DFT results

revPBE predicts that the VPt3(111) surface [Pm-3m] (slab thickness = 8.9 Å) (remark: doubtful: it includes the strain energy of another functional's geometry) has a γ_surf of 1.46 J m-2.
MACE-MPA-0 (machine-learned potential) gives TaTiZnSi [Fmmm] a bulk modulus K of 170 GPa.
rev-vdW-DF2 predicts that the LaRhSi3(100) surface [I4mm] (slab thickness = 8.5 Å) (remark: doubtful: it includes the strain energy of another functional's geometry) has a γ_surf of 1.35 J m-2.
PBEsol gives K2BiSbO6 [R3] (remark: doubtful: it includes the strain energy of another functional's geometry) an enthalpy of formation of -1.46 eV/atom.
LDA gives a sheet of ZrSSe [P3m1] (2 layers) (remark: doubtful) a CBM depth below vacuum of 5.57 eV.
PBEsol predicts that AgCu2 [P-3m1] has an atomic volume of 13.3 Å^3/atom.
RPBE+U predicts that the MgHgZnS3(11-20) surface [P3m1] (slab thickness = 4.0 Å) has an IP of 6.23 eV.
PET-OMat-S (machine-learned potential) predicts that the Vac(Al)^0 defect (site 6 of 6) in ordered TiTa0.5Nb0.5Al6 [Pmmm] (32-atom supercell, referenced to the pure elements) has a formation enthalpy of 2.23 eV.
HSE06@PBE predicts that the Na5SrCaP3(100) surface [I-4m2] (slab thickness = 9.9 Å) (remark: doubtful: the step to a band edge, which was taken from another method's bands, may not hold here) has a computed direct gap E_g,dir of 0.870 eV.
In the lab, Mg0.25Zn0.75S (alloy, P63mc) shows a band gap of 3.95 eV (film, 300 K, optical transmission). r2SCAN predicts that the Vac(Mg)^0 defect in ordered Mg0.25Zn0.75S [P3m1] (32-site supercell) (remark: doubtful: the moment doesn't fit the electron count, so bands are partly filled on this k-mesh) has a computed width of the largest electronic gap close to E_F of 2.680 eV and a computed E_gap (HOMO-LUMO) of 0.000 eV.
MS2 gives a 2D sheet of PtPdSe2TeS (remark: doubtful) a CBM depth below vacuum of 3.85 eV.
r2SCAN gives the TiCoSi(10-10) surface [P-62m] (slab thickness = 15.6 Å) (remark: doubtful: it includes the strain energy of another functional's geometry) a γ_surf of 3.04 J m-2.